Within PBE, a sheet of InGaSe2 is found to have a computed smallest direct gap of 1.519 eV.
Within r²SCAN, PdIrGeSi (space group Pm, monoclinic) is found to have a formation energy of -0.53 eV per atom.
Within LDA, AgCoZr2 (space group Amm2, orthorhombic) ((010) plane strained biaxially by -1.5%) is found to have a density of states within about 0.2 eV of the Fermi level of 0.921 states/eV per atom and a mean Fermi velocity of 2.246 10⁵ m/s.
silicon carbide (SiC) (space group R-3m, rhombohedral) (-0.8% axial strain in the [11-20] direction) was studied in MEAM (force field) (remark: without LO-TO splitting), where its highest zone-center phonon equals 1534 cm⁻¹. In the lab, unstrained SiC (3-layer polytype, F-43m) shows a highest zone-centre phonon of 795 cm⁻¹ (Raman).
GaBi (space group F-43m) (on the lattice of GaSb) was studied in LDA, where its computed band gap equals 0.00 eV.
W3MoO12 (space group Pmm2) was studied in PBEsol (remark: doubtful), where its electron effective mass equals 0.23 electron masses.
Within PBE, NbLa3O7 (space group Cmcm, orthorhombic) (-1.5% axial strain in the [100] direction) (remark: doubtful) is found to have an electron effective mass of 1.34 electron masses.
LaYCl6 (space group P-6, hexagonal) ((0001) plane strained biaxially by +3%) was studied in r²SCAN, where its energy relative to the unstrained cell equals 3.645 meV/atom and its mean in-plane stress, positive in tension equals 0.856 GPa.
Within MACE-MPA-0 (machine-learned potential), SnSiO3 (space group R-3, rhombohedral) (remark: without LO-TO splitting) is found to have a highest zone-center phonon of 742 cm⁻¹.
ScBi2FeO6 (space group R3) was studied in LAK (remark: not the ground state; doubtful), where its hole mass (harmonic mean over directions) equals 1.484 m_e.
Within PET-OMAD-S (machine-learned potential), TiZrN2 (space group P4/mmm) (remark: without LO-TO splitting) is found to have a highest zone-center phonon of 578 cm⁻¹.
TaNbRu6 (space group P4/mmm) (+0.8% biaxial strain in the (001) plane) was studied in LDA (remark: doubtful), where its energy relative to the unstrained cell equals 1.773 meV/atom.
ordered ScTa0.5Nb0.5O4 (space group P2, monoclinic) was studied in PBEsol, where its lowest optical phonon at the zone centre (negative if imaginary) equals 126.1 cm⁻¹.
In6BP5As2 (space group I4mm, tetragonal) was studied in LAK (remark: doubtful: it includes the strain energy of another functional's geometry), where its formation energy equals 0.10 eV per atom.
Within PBE, Cu2Al3 (space group P-3m1) is found to have a density of states within about 0.2 eV of the Fermi level of 0.281 states/eV per atom.
Within EAM (force field), NiZr2 (space group I4/mcm, tetragonal) ((001) plane strained biaxially by -1.2%) is found to have a volume of 17.6 Å³ per atom. When unstrained NiZr2 (I4/mcm) is measured, the volume is 18.32 Å³/atom (diffraction).
Sc4PbSrO8 (space group Amm2, orthorhombic) was studied in PBE, where its density equals 5.475 g/cm³, its mean distance to the nearest neighbour equals 2.157 Å, its lattice constant a equals 10.77 Å, its lattice constant b equals 3.216 Å, its lattice constant c equals 10.55 Å and its mean distance from the Sc site to its 6 nearest neighbours equals 2.166 Å.
ordered SnS0.5Se1.5 (space group P-3m1, trigonal) ((0001) plane strained biaxially by -3%) was studied in MACE-MPA-0+D3(BJ) (machine-learned potential), where its volume equals 23.8 Å³ per atom.
Within PBE, MoReTe4 (space group P-6m2, hexagonal) is found to have a density of states within about 0.2 eV of the Fermi level of 0.621 states/eV per atom.
CrInNa2O4 (space group C2/m, monoclinic) was studied in MACE-MPA-0 (machine-learned potential) (remark: without LO-TO splitting), where its highest zone-center phonon equals 504 cm⁻¹.
ScLuAl2O6 (space group P-3m1) was studied in PBE, where its computed smallest direct gap equals 4.263 eV.
Sb4S2TeSeI4 (space group Pm, monoclinic) ([010], [100] shear strain component = +2.4%) was studied in PBE+D3(BJ), where its hole mass (harmonic mean over directions) equals 1.627 m_e, its energy relative to the unstrained cell equals 0.349 meV/atom and its shear stress equals 0.156 GPa.
Co2Lu2BaO7 (space group C2/m, monoclinic) was studied in PBE+U, where its magnetic moment equals 0.33 μB per atom.
CoRuV2Si2 (space group R-3m, rhombohedral) ((0001) plane strained biaxially by -0.5%) was studied in PBEsol, where its lattice constant a equals 3.751 Å, its lattice constant c equals 20.95 Å, its density equals 6.205 g/cm³, its mean distance to the nearest neighbour equals 2.381 Å, its shortest distance from Ru to its first shell of neighbours equals 2.432 Å and its longest distance from Ru to its first shell of neighbours equals 2.553 Å.
Ga2Sc2Li (space group P4/mbm, tetragonal) ((100) plane strained biaxially by -1.2%) was studied in PET-OMat-S (machine-learned potential), where its volume equals 19.4 Å³ per atom.
wurtzite InN (space group P63mc) (at 3 GPa) was studied in GFN1-xTB (tight binding), where its volume equals 16.8 Å³ per atom. As measured, InN (P63mc) at ambient pressure has a volume of 15.39 Å³/atom (diffraction).
Within r²SCAN, TaZrC2 (space group R-3m, rhombohedral) is found to have a density of states within about 0.2 eV of the Fermi level of 0.218 states/eV per atom.
Within rVV10, RuAl2 (space group P-3m1) is found to have a volume of 15.2 Å³ per atom.
Within LDA, Te (space group Pm-3m) (-3.6% biaxial strain in the (001) plane, other dimensions held) is found to have a computed band gap of 0.00 eV. Experiment gives unstrained Te (trigonal) a band gap of 0.33 eV (thermal gap).
ordered Na0.5Li0.5YTe2 (space group Cm, monoclinic) was studied in r²SCAN, where its mean distance from the Te site to its 6 nearest neighbours equals 3.119 Å.
Within HSE06@PBE, ordered Sn0.125Si0.375Ge0.5 (space group P-4m2, tetragonal) (+1.6% axial strain along [001] at fixed cross-section) is found to have a computed band gap of 0.77 eV.
ordered Al2Mg0.5Zn0.5O4 (space group F-43m, cubic) ((111) plane strained biaxially by +1%) was studied in SevenNet-l3i5 (machine-learned potential), where its energy relative to the unstrained cell equals 2.432 meV/atom and its mean in-plane stress, positive in tension equals 3.934 GPa.